Task: estimate the r2SCAN+D4 result for Cd_Zn (site 4 of 4) in S1 Se5 Zn6 (R3) (1 in 24).
Answer: computed widest gap in the density of states around EF 1.948 eV and computed E_LUMO − E_HOMO 1.948 eV

Q: What does HSE06 hybrid DFT give for Al substituting for V in tetragonal zircon BiVO4 (I41/amd) (1 in 6)?
A: The computed widest gap in the density of states around EF is 3.187 eV and the computed E_LUMO − E_HOMO is 0.000 eV.

Q: What does HSE06 hybrid DFT give for Hf_Y in yttrium scandium indium nitride (Y2Sc5InN8) (C2/m) (1 in 6)?
A: The computed widest gap in the density of states around EF is 1.234 eV and the computed E_LUMO − E_HOMO is 0.000 eV.

Task: estimate the DFT (PBEsol) result for Ga_In (site 1 of 3) in ordered Sc0.5In0.5N (Pm) (1 in 6).
Answer: computed widest gap in the density of states around EF 1.342 eV and computed E_LUMO − E_HOMO 1.342 eV

Task: estimate the r2SCAN meta-GGA result for B substituting for Si in Ag2ZnSiS4 (Pmn21) (1 in 4).
Answer: computed widest gap in the density of states around EF 1.861 eV and computed E_LUMO − E_HOMO 0.000 eV
Measurements on undoped Ag2ZnSiS4 (Pc) find an optical gap of 3.28 eV (at an unstated temperature, by diffuse reflectance spectroscopy).

Task: estimate the r2SCAN meta-GGA result for Sb_Se in cadmium tin selenide (Cd2SnSe4) (I-42m) (1 in 20).
Answer: computed widest gap in the density of states around EF 0.694 eV and computed E_LUMO − E_HOMO 0.694 eV

Task: estimate the DFT (PBEsol) result for O1 S2 Y2 (P21/c).
Answer: computed widest gap in the density of states around EF 2.411 eV and computed E_LUMO − E_HOMO 2.411 eV

Task: estimate the HSE06+D3(BJ) result for F_i^× in Hf3 S5 Te1 (P31m) (27-atom cell).
Answer: computed widest gap in the density of states around EF 1.506 eV and computed E_LUMO − E_HOMO 0.000 eV

Task: estimate the r2SCAN meta-GGA result for strontium indium phosphide (SrIn2P2) (R-3m).
Answer: computed widest gap in the density of states around EF 0.653 eV and computed E_LUMO − E_HOMO 0.653 eV

Q: What does r2SCAN+D4 give for Vac_P^× (site 4 of 4) in indium gallium phosphide (In2GaP3) (P-4m2) (24-atom cell)?
A: The computed widest gap in the density of states around EF is 0.699 eV and the computed E_LUMO − E_HOMO is 0.000 eV.

Task: estimate the r2SCAN meta-GGA result for potassium chromium oxide (KCr3O8) (P-1).
Answer: computed widest gap in the density of states around EF 1.204 eV and computed E_LUMO − E_HOMO 1.204 eV

Task: estimate the r2SCAN meta-GGA result for La2 O9 Si1 Ti2 (C2/m).
Answer: computed widest gap in the density of states around EF 3.110 eV and computed E_LUMO − E_HOMO 3.110 eV

Task: estimate the r2SCAN0 result for Zr_Al in chalcopyrite silver aluminum diselenide (1 in 10).
Answer: computed widest gap in the density of states around EF 1.855 eV, computed E_LUMO − E_HOMO 1.520 eV, cell spin magnetic moment 1 μB and largest atomic spin magnetic moment 0.663 μB
Measurements on undoped AgAlSe2 (I-42d) find a band gap of 2.55 eV.

Q: What does HSE06 hybrid DFT give for a two-dimensional crystal of Hf1 S1 Se3 Zr1?
A: The computed widest gap in the density of states around EF is 1.415 eV and the computed E_LUMO − E_HOMO is 1.415 eV.

Q: What does DD-PBE0 give for α-dimagnesium tricarbide?
A: The computed widest gap in the density of states around EF is 2.721 eV and the computed E_LUMO − E_HOMO is 2.721 eV.

Task: estimate the HSE06 hybrid DFT result for Vac_O^× (site 1 of 2) in scandium indium oxide (ScInO3) (R3) (40-atom cell).
Answer: computed widest gap in the density of states around EF 2.783 eV and computed E_LUMO − E_HOMO 2.783 eV

Q: What does HSE06 hybrid DFT give for Vac_O^× (site 6 of 6) in lanthanum yttrium scandium oxide (La2YScO6) (Pm) (30-atom cell)?
A: The computed widest gap in the density of states around EF is 3.698 eV and the computed E_LUMO − E_HOMO is 1.236 eV.

Q: What does HSE06 hybrid DFT give for S substituting for O in ZnAl2O4 spinel (Fd-3m) (1 in 16)?
A: The computed widest gap in the density of states around EF is 4.522 eV and the computed E_LUMO − E_HOMO is 4.522 eV.

Task: estimate the DD-r2SCANH result for cesium lanthanum lutetium sulfide (Cs2LaLuS4) (P-3m1).
Answer: computed widest gap in the density of states around EF 3.898 eV and computed E_LUMO − E_HOMO 3.898 eV

Q: What does DFT (PBEsol) give for Sc_Ba (12-fold site) in barium strontium niobium oxide (Ba3SrNb2O9) (P-3m1) (1 in 9) (remark: doubtful: the moment doesn't fit the electron count, so bands are partly filled on this k-mesh)?
A: The computed widest gap in the density of states around EF is 2.804 eV and the computed E_LUMO − E_HOMO is 0.000 eV.

Task: estimate the HSE06 hybrid DFT result for Pb_Sn in RbSnBi intermetallic (P63mc) (1 in 8).
Answer: computed widest gap in the density of states around EF 0.219 eV and computed E_LUMO − E_HOMO 0.219 eV

Q: What does HSE06 hybrid DFT give for scandium indium aluminum nitride (Sc3InAl3N7) (Cm)?
A: The computed widest gap in the density of states around EF is 2.614 eV and the computed E_LUMO − E_HOMO is 2.614 eV.

Task: estimate the r2SCAN+D3(BJ) result for zinc gallium sulfide (P-42m).
Answer: computed widest gap in the density of states around EF 2.625 eV and computed E_LUMO − E_HOMO 2.625 eV

Q: What does r2SCAN+D3(BJ)-ATM give for Se_Te (next to 2 Hg and 2 Zn) in cadmium mercury zinc telluride (CdHgZn2Te4) (P-4m2) (12.5% Se)?
A: The computed widest gap in the density of states around EF is 0.870 eV and the computed E_LUMO − E_HOMO is 0.870 eV.

Task: estimate the DFT (PBEsol) result for As_Sb in Bi1 Ca2 O6 Sb1 (R-3) (1 in 4).
Answer: computed widest gap in the density of states around EF 2.133 eV and computed E_LUMO − E_HOMO 2.133 eV

Task: estimate the SCAN0 result for P_As in As2 Sn2 Te5 (P-3m1) (7.14% P) (remark: doubtful: the k-mesh, or the interpolation on it, may be too coarse).
Answer: computed widest gap in the density of states around EF 0.962 eV and computed E_LUMO − E_HOMO 0.962 eV

Task: estimate the DFT (PBEsol) result for Si_V in Na3 O3 S1 V1 (R3c) (1 in 4).
Answer: computed widest gap in the density of states around EF 2.945 eV and computed E_LUMO − E_HOMO 0.000 eV

Task: estimate the r2SCAN+rVV10 result for Y substituting for W in wolframite-type MgWO4 (P2/c) (1 in 8).
Answer: computed widest gap in the density of states around EF 2.494 eV and computed E_LUMO − E_HOMO 0.790 eV
When MgWO4 (P2/c) is measured, the optical gap is 4.17 eV (at an unstated temperature, by ultraviolet–visible spectroscopy, on a sample made by solid-state reaction).

Task: estimate the DSH result for Mg3Ga2Si3N8 (P-4).
Answer: computed widest gap in the density of states around EF 5.068 eV and computed E_LUMO − E_HOMO 5.068 eV

Task: estimate the DFT-LDA result for N_S in ordered BeS0.5Te0.5 (I-42d) (1 in 8).
Answer: computed widest gap in the density of states around EF 3.152 eV and computed E_LUMO − E_HOMO 0.000 eV

Q: What does rev-vdW-DF2 give for a neutral S vacancy (site 2 of 6) in CdS (P1) (36-atom cell)?
A: The computed widest gap in the density of states around EF is 1.274 eV and the computed E_LUMO − E_HOMO is 1.274 eV.
Experiment gives undoped CdS (phase not stated) a band gap of 2.4 eV (direct, bulk).

Q: What does HSE06 hybrid DFT give for Al_Zn (site 4 of 5) in magnesium mercury zinc sulfide (MgHg2Zn5S8) (P3m1) (1 in 15) (remark: doubtful: the k-mesh, or the interpolation on it, may be too coarse)?
A: The computed widest gap in the density of states around EF is 1.243 eV.